Cd2BiAsS6 (P-31m, trigonal) (ordered P-31m structure with 33% unlike-atom pairs) was studied in DFT (PBE), where its volume equals 26 Å³/atom.
Ti3VSi2Ge2 (Pmmm, orthorhombic) was studied in DFT (PBE), where its longest distance from Ti to its first shell of neighbours equals 2.949 Å.
Sr4P2O (I4/mmm, tetragonal) (cell parameters taken from Sr4As2O) was studied in HSE06@PBE, where its computed smallest direct gap equals 2.178 eV.
L12 Pd3Fe was studied in revPBE, where its elastic Debye temperature equals 344.7 K.
Within DFT-LDA, CrMoN2 (P-3m1, trigonal) (remark: doubtful) is found to have a density of states within about 0.2 eV of the Fermi level of 0.638 states/eV per atom and a mean Fermi velocity of 4.580 10⁵ m/s.
ScInGa2O6 (R3) (-0.75% biaxial strain in the (0001) plane) was studied in SevenNet-0+D3(BJ) (machine-learned potential), where its energy relative to the unstrained cell equals 1.315 meV/atom and its mean in-plane stress, positive in tension equals -2.549 GPa.
Hg2SeS (P-4m2, tetragonal) ((100) biaxial strain, ε∥ = -3.6%, ε⊥ = 0) was studied in Stillinger-Weber (force field) (remark: without LO-TO splitting), where its highest zone-center phonon frequency equals 361 cm-1.
Within DFT (PBEsol), Mo3Ru3Al5 (Cm) (-2.4% biaxial strain in the (001) plane) is found to have a volume of 14 Å³/atom.
Y3Co6NiC2 (P63/mmc) was studied in DFT (PBE), where its largest spin moment on one atom equals 0.000 μB.
Within TPSS, MgHgS2 (P-4m2) is found to have a computed smallest direct gap of 1.217 eV.
Within WC, Pt2SSe2Te (Pm) is found to have a density of states within about 0.2 eV of the Fermi level of 0.278 states/eV per atom.
Ti3VSi4 (Pmmm) was studied in DFT (PBE), where its volume equals 14 Å³/atom.
A freestanding sheet of WSSe was studied in PBE0@PBE (remark: doubtful), where its electron affinity equals 3.3 eV.
Within DFT (PBEsol), Cd4Sb2O (I4/mmm, tetragonal) is found to have a density of 7.531 g/cm³, a mean distance to the nearest neighbour of 2.460 Å, a lattice constant a of 4.695 Å, a lattice constant c of 14.19 Å and a mean distance from the Cd site to its first shell of neighbours of 2.338 Å.
rock-salt ScN was studied in DFT (PBE), where its volume equals 11 Å³/atom. As measured, ScN (Fm-3m) has a volume of 11.46 Å³/atom (diffraction).
SiCO4 (P21, monoclinic) (biaxial ε∥ = +2.4%, (010) plane) was studied in PBE0@PBE, where its computed band gap equals 9.2 eV.